According to revPBE+D3, cubic RuSe2 has a calculated band gap of 0.25 eV. Experimentally, it has a band gap of 0.76 eV (single crystal, optical absorption).
At the MS2 level, perovskite KCoF3 shows a spin moment of Co of 2.55 μB. Measurements on KCoF3 (Pm-3m) find an ordered moment of 3.33 μB (powder, for Co, neutron diffraction).
According to LDA, cubic BaF2 has a bulk modulus of 72 GPa. In the lab, it shows a bulk modulus of 56.82 GPa (298 K, isothermal).
According to PBE0, Be12 Ti1 in I4/mmm has a net moment of 0.00 μB per atom.
According to SCAN, defect chalcopyrite ZnGa2Se4 has a volume of 24.0 Å³ per atom.
According to PBE, tetragonal BaWO4 has an energy of formation of -2.68 eV per atom. As measured, BaWO4 (I41/a) has a formation enthalpy of -1703 kJ/mol, or -2.942 eV/atom (298 K).
At the r²SCAN level, α-Zr in P63/mmc shows an isotropic shear modulus of 41.1 GPa, an isotropic Young's modulus of 108 GPa, an isotropic Poisson's ratio of 0.311, an elastic constant C11 of 154 GPa, an elastic constant C12 of 63.4 GPa and an elastic constant C13 of 63.6 GPa. In the lab, it shows a shear modulus of 36.4 GPa (α, hcp), a Young's modulus of 90 GPa, a Poisson's ratio of 0.33 (hcp, polycrystal, 97.6% purity, textured), a C11 of 143.4 GPa (hcp, single crystal, 298 K), a C12 of 72.8 GPa (single crystal, ultrasonic) and a C13 of 65 GPa.
At the r2SCANh level, Ga4 Mn1 in Im-3m shows an energy of formation of -0.05 eV per atom.